Task: estimate the HSE06 with spin-orbit coupling result for monoclinic C₇Y₄ [P2₁/c].
Answer: calculated E_gap 0.30 eV

Task: estimate the HSE result for orthorhombic ordered Ba₁.₅Ca₁.₅MoN₄ [P2₁2₁2₁].
Answer: calculated E_gap 3.30 eV

Task: estimate the r²SCAN result for Zn15Hf16TiO48 [P1].
Answer: calculated E_gap 0.41 eV

Q: What does r2SCAN+rVV10 give for cubic Bi₄Ca₃ [I4̄3d]?
A: The calculated E_gap is 0.00 eV.

Q: What does HSE give for cubic CaO₃Ti?
A: The calculated E_gap is 3.41 eV.
In the lab, CaO3Ti (Pnma) shows a band gap of 3.5 eV (powder).

Q: What does HSE give for hexagonal N₂ScTa [P6₃/mmc]?
A: The calculated E_gap is 0.19 eV.

Task: estimate the HSE result for triclinic Hf₃O₁₂Sc₄ [P1̄].
Answer: calculated E_gap 6.02 eV

Q: What does r²SCAN give for Sc3TaN4 [P63/mmc]?
A: The calculated E_gap is 0.00 eV.

Task: estimate the r2SCAN+rVV10 result for tetragonal Ba₃HfO₁₅Ta₄ [P4/mbm].
Answer: calculated E_gap 2.75 eV

Task: estimate the HSE result for thortveitite-type As₂Ca₂O₇.
Answer: calculated E_gap 5.76 eV

Q: What does HSE give for hexagonal BaO₃Zr [P6₃/mmc]?
A: The calculated E_gap is 4.64 eV.
Experimentally, BaO3Zr (Pm-3m) has a band gap of 4.93 eV (powder, diffuse reflectance).

Q: What does HSE give for norsethite BaC₂MgO₆ [R3̄c]?
A: The calculated E_gap is 6.37 eV.

Q: What does HSE give for Sn3TeSe2 [P-3m1] (remark: without spin-orbit coupling)?
A: The calculated E_gap is 0.00 eV.

Q: What does r²SCAN give for trigonal CsCu₃S₂ [P3̄m1]?
A: The calculated E_gap is 1.77 eV.

Q: What does HSE give for Cu2MgSiTeSe3 [Pmn21]?
A: The calculated E_gap is 1.80 eV.

Task: estimate the HSE result for monoclinic CdP₄ [P2₁/c].
Answer: calculated E_gap 0.96 eV
When it is measured, the band gap is 1.0 eV (monoclinic).